vdW-DF-C09 predicts that ordered Ga0.75Al0.25P0.5As0.5 (space group Cm, No. 8) has a ΔHf of -0.38 eV atom⁻¹.
PET-OMat-S (machine-learned potential) gives TaSiC2 (space group P6_3mc, No. 186) a volume per atom of 12.4 Å³ per atom.
LDA gives Sn4C3Ge (space group P3m1) (+1% uniaxial strain along [1-100]) a near-Fermi-level density of states (DOS, window half-width ≈ 0.2 eV) of 0.208 states/eV per atom.
vdW-DF2 gives Zn3P2O8 (space group C2/c, No. 15) a calculated bandgap of 3.44 eV.
LDA gives ordered W0.5Mo0.5O3 (space group Pmm2, No. 25) (+1.5% uniaxial strain along [001]) an E_strained − E_unstrained of 2.015 meV atom⁻¹ and a uniaxial tensile stress (negative in compression) of 2.925 GPa.
r2SCAN gives wurtzite GaN (space group P6_3mc, No. 186) (-2% biaxial strain in the (0001) plane) (remark: without LO-TO splitting) an ω_max(Γ) of 715 cm⁻¹. As measured, unstrained GaN (P63mc) has a highest zone-centre phonon of 692 cm⁻¹ (300 K, inelastic x-ray scattering).
GFN1-xTB (tight binding) predicts that AgI (space group F-43m) has a volume per atom of 36.0 Å³ per atom. Measurements on it find a volume of 34.31 Å³/atom (diffraction).
GW (G0W0@LDA) gives 2H-WSe2 (space group P63/mmc) (remark: doubtful) a calculated min. direct gap of 3.057 eV. As measured, it has a smallest direct gap of 1.78 eV (2H, single crystal, 117 K, A exciton series limit, n = 2 to 5, thickness above 200 nm, exciton absorption series).